First-principles data

According to HSE06+D3(BJ), trigonal Ta2MoS2Se4 (P3m1) has a density of states N(E) averaged over approximately EF ± 0.2 eV of 0.341 states/eV per atom. According to r²SCAN, tetragonal HfTiAg (I4mm) has a lowest optical phonon frequency at Γ (imaginary shown as negative) of 109.4 cm^-1. According to PET-OMat-S (machine-learned potential), tetragonal Fe2NiAlC (P4/mmm) has an average volume per atom of 11 Å3/atom. At the PET-MAD-S 1.6+D3(BJ) (machine-learned potential) level, trigonal Ga7AlTe2Se6 (P3m1) (at 4 gigapascals) shows an average volume per atom of 23 Å3/atom. At the LDA level, MgNi2Al (P4/mmm) shows a bulk modulus B0 of 134 GPa. At the PBEsol level, cubic Cu4Cd3GeBi4 (P-43m) shows a density of states N(E) averaged over approximately EF ± 0.4 eV of 0.347 states/eV per atom. According to HSE06+D3(BJ), C6H8B2O4 (P-1) (remark: doubtful: it includes the strain energy of another functional's geometry) has an E_form of -0.7 eV/atom. At the optPBE-vdW level, trigonal KZnInCl6 (P312) shows an E_form of -1.5 eV/atom. Experiment gives TiPd (Pm-3m) a volume of 16.08 Å³/atom (diffraction). According to SevenNet-l3i5 (machine-learned potential), orthorhombic TiPd martensite has an average volume per atom of 16 Å3/atom. At the r²SCAN level, rhombohedral HgZn3STe3 (R3m) shows an average volume per atom of 28 Å3/atom. At the rev-vdW-DF2 level, hexagonal InBi2 (P6/mmm) (ε_[1-100] = -0.8%, uniaxial) shows a density of states N(E) averaged over approximately EF ± 0.2 eV of 0.521 states/eV per atom. In the lab, unstrained Ru (P63/mmc) shows a volume of 13.57 Å³/atom (diffraction). At the PBEsol level, hexagonal close-packed Ru ((0001) in-plane biaxial strain of +0.8%) shows an average volume per atom of 13 Å3/atom. At the OFR2 level, orthorhombic RhSbTe (Pmn21) shows a reflectance at 589 nm of 52.58 %, an index of refraction n for 589 nm light of 4.869, a 589 nm extinction coefficient of 2.574, an index of refraction n for 193 nm light of 1.503 and a 193 nm extinction coefficient of 2.017. At the GAM level, orthorhombic Fe14AlGe (Cmmm) shows a density of states N(E) averaged over approximately EF ± 0.4 eV of 0.712 states/eV per atom, a spin polarization near the Fermi level of -46.28 % and a maximum local spin moment of 2.630 Bohr magnetons. At the HSE06+D3 level, triclinic C4H6O2Te2 (P-1) (remark: doubtful) shows a conduction-band effective mass of 2.95 mₑ. According to HSE06, monoclinic La2C2P4ClF (Pm) has an E_form of -0.8 eV/atom. In experiments on unstrained Fe3Ge (hexagonal kagome, Mn3Sn type, P63/mmc), the ordered moment is 2 μB (for Fe). At the PBEsol level, D019 Fe3Ge (P63/mmc) (-1.2% uniaxial strain along [0001]) shows a density of states N(E) averaged over approximately EF ± 0.2 eV of 0.737 states/eV per atom, a spin polarization near the Fermi level of -26.91 %, a maximum local spin moment of 2.061 Bohr magnetons, a strain energy of 1.810 meV atom⁻¹ and a uniaxial stress (tension positive) of -3.695 GPa. According to TPSS, tetragonal TaW2Mo5 (I4/mmm) has an average volume per atom of 16 Å3/atom. According to r²SCAN, orthorhombic Mo2Ag3Co3 (Amm2) has a net magnetization of 0.6 μB/atom. According to PBEsol, tetragonal Ta4CrMn3 (P4/mmm) has a net magnetization of 0.1 μB/atom. At the WC level, monoclinic Li2CaAsP (Cm) (remark: doubtful: it includes the strain energy of another functional's geometry) shows an E_form of -0.9 eV/atom. According to MACE-MPA-0 (machine-learned potential), UPt2Al3 (P6/mmm) (remark: not the ground state) has a lowest optical phonon frequency at Γ (imaginary shown as negative) of 55.19 cm^-1. At the PET-MAD-S 1.6 (machine-learned potential) level, tetragonal Y2NBi (P4/nmm) shows a G_Hill of 26.70 GPa, a Young's modulus (Voigt–Reuss–Hill average) of 71.30 GPa, an elastic modulus C11 of 112.5 GPa, an elastic modulus C12 of 104.7 GPa, an elastic modulus C13 of 20.31 GPa and an elastic modulus C33 of 140.5 GPa. According to r²SCAN, tetragonal MgSnBi2 (P4/mmm) (remark: doubtful) has a density of states N(E) averaged over approximately EF ± 0.2 eV of 0.477 states/eV per atom and an average Fermi velocity of 8.039 10⁵ m/s. At the MACE-MPA-0 (machine-learned potential) level, monoclinic RuFeP4 (P2/m) (remark: without LO-TO splitting) shows a highest phonon wavenumber at q = 0 (without LO–TO splitting) of 424 cm^-1. According to r²SCAN, K2MnS2 (Ibam) (+0.75% uniaxial strain along [100]) has a maximum first-shell S–neighbour separation r_max of 2.441 Å and a mean lateral strain ε_lat of -0.252 %. According to SCAN, HfZr4C4O (I4/mmm) has a density of states N(E) averaged over approximately EF ± 0.2 eV of 0.176 states/eV per atom. According to r²SCAN, trigonal Ti3Nb3CN5 (P3m1) has a density of states N(E) averaged over approximately EF ± 0.4 eV of 0.442 states/eV per atom. According to M06-2X, trigonal InYAl2N4 (P3m1) ((0001) in-plane biaxial strain of +3%) has a calculated bandgap energy of 5.1 eV. Experiment gives unstrained Cr2Se3 (R-3) an ordered moment of 2.6 μB (for Cr, 6.5 K, quoted from the magnetic structure study of Adachi et al.). At the PBEsol level, rhombohedral Cr2Se3 ((0001) in-plane biaxial strain of -1%) shows a density of states N(E) averaged over approximately EF ± 0.2 eV of 0.232 states/eV per atom, a spin polarization near the Fermi level of 83.38 %, a maximum local spin moment of 2.820 Bohr magnetons, a strain energy of 1.777 meV atom⁻¹ and a ⟨σ∥⟩ (tension positive) of -1.240 GPa. At the MACE-MPA-0 (machine-learned potential) level, orthorhombic CoNiAs (Pnma) shows a θD from elastic constants of 293.1 K. At the HSE06 level, orthorhombic LaTaO4 (Cmc21) (+1.5% shear, axes [001] and [100]) shows a calculated bandgap energy of 5.0 eV.